Q: What does DD-r²SCANH with spin-orbit coupling give for Li6SrON2 [R3m, no. 160]?
A: The calculated bandgap energy is 3.5 eV.

Q: What does HSEsol give for La2SnTe3 [Pccm]?
A: The volume per atom is 30 Å³/atom.

Q: What does PBE give for strontium nitride chloride [R-3m, no. 166]?
A: The volume per atom is 23 Å³/atom.
As measured, it has a volume of 22.81 Å³/atom (diffraction).

Task: estimate the r²SCAN result for LaAuSn [F-43m, no. 216].
Answer: volume per atom 28 Å³/atom

Task: estimate the r²SCAN result for Ba5(BO3)3Br [C222_1, no. 20].
Answer: calculated density 4.96 g cm⁻³, E_hull (compound itself excluded from the hull) -3 meV atom⁻¹ and atomisation energy per atom 6.10 eV atom⁻¹

Task: estimate the r²SCAN result for ZrTiAs2 [P6_3mc, no. 186].
Answer: calculated density 6.35 g cm⁻³, E_hull (compound itself excluded from the hull) 9 meV atom⁻¹, atomisation energy per atom 5.22 eV atom⁻¹ and total DOS at the Fermi energy 0.41 per eV per atom

Task: estimate the r²SCAN result for SrCa5Sn3 [Imm2, no. 44].
Answer: volume per atom 37 Å³/atom

Task: estimate the r²SCAN+U result for CuFeF4 [Pc].
Answer: maximum atomic magnetic moment μ_max 3.53 μB, magnetic polarization J 0.00 T and ferromagnetic stabilization energy relative to the lowest competing magnetic order -5 meV per magnetic atom